Simulation summary

We ran GGA-PBEsol on the Sn2CGe(11-20) surface (R3m, No. 160) (3.9-Å-thick slab) and found that its average distance from each atom to its closest neighbor is 2.214 Å, its z_max − z_min of the slab's atomic positions is 3.258 Å and its minimum nearest-neighbour distance is 2.063 Å. We ran DFT-LDA on the ordered AlP0.2As0.6Sb0.2(11-20) surface (R3m, No. 160) (4.1-Å-thick slab) and found that its E_vac − E_VBM is 5.7 eV. When a nanosheet of alpha-tin(II) selenide (Pnma, No. 62) (4-layer) is calculated with HSE06@PBE, the conduction band minimum below the vacuum level is 3.4 eV. As measured, SnSe (orthorhombic (GeS-type, Pnma)) has an electron affinity of 4.03 eV ((100) face, photoemission plus optical absorption). We ran GGA-PBE on selenium replacing phosphorus in BeY3PS4 (P-43m, No. 215) (sublattice concentration 1/4) and found that its a-axis length is 5.885 Å, its mean dopant-site bond length (CN = 10) is 3.027 Å and its relative variation of the volume per atom is 0.657 %. We ran GGA-PBEsol on ordered In0.5Ga0.5Se0.5Te0.5 (C2, No. 5) and found that its conduction-band effective mass is 0.53 m_e. We ran mBJ on KSbO3 (R-3) and found that its conduction-band effective mass is 0.67 m_e. We ran PBE+D3 on a nanosheet of cuprous iodide (P3m1, No. 156) (4-layer) and found that its calculated Eg is 1.9 eV. As measured, bulk CuI (γ, zincblende, F-43m) has a band gap of 3.12 eV (0 K, direct). When the (110) surface of 3C-SiC (F-43m) (9.3 Å film, hydrogen-capped) is calculated with PBE0@PBE, the conduction band minimum below the vacuum level is 2.4 eV.